Within LAK, Mn2Bi in P4/nmm (remark: not the ground state) is found to have a net magnetization of 2.62 μB/atom.
orthorhombic PrIrPt in Imma, #74 was studied in vdW-DF-cx+U+SOC, where its net magnetization equals 0.67 μB/atom.
Within SOGGA, rhombohedral CoAuAg2 in R3m, #160 (on the lattice of PtAuAg2) is found to have a net magnetization of 0.44 μB/atom.
Within r2SCAN, orthorhombic CeCuAl3 in Fmm2, #42 is found to have a net magnetization of 0.19 μB/atom.
antiperovskite Co3ZnC was studied in HSEsol, where its net magnetization equals 0.61 μB/atom.
Within r2SCAN, rhombohedral Y2FeZnO6 in R-3, #148 (on the lattice of La2FeZnO6) is found to have a net magnetization of 0.40 μB/atom.
As measured, unstrained Mn2CoSn (F-43m) has a saturation moment per atom of 0.745 μB (polycrystal, 5 K, SQUID). cubic Mn2CoSn in F-43m, #216 (+1% biaxial strain in the (111) plane) was studied in PBEsol (remark: doubtful: a reported test of magnetic order or of stability may not show what is said of it), where its net magnetization equals 0.75 μB/atom.
Within r2SCAN, BaIrPdO6 in P312 (-2.4% biaxial strain in the (0001) plane) is found to have a net magnetization of 0.33 μB/atom.
Within HISS, VS2 in R3m (-3.6% uniaxial strain along [1-100]) is found to have a net magnetization of 0.33 μB/atom.
monoclinic Mn2BiSe in C2/m, #12 was studied in PBEsol, where its net magnetization equals 1.97 μB/atom.
Within DD-r2SCANH, rhombohedral NiSc2SiO6 in R-3, #148 is found to have a net magnetization of 0.20 μB/atom.
Within r2SCAN, monoclinic CeZrPd2Sb2 in C2/m, #12 (-1.5% uniaxial strain along [11-20]) is found to have a net magnetization of 0.00 μB/atom.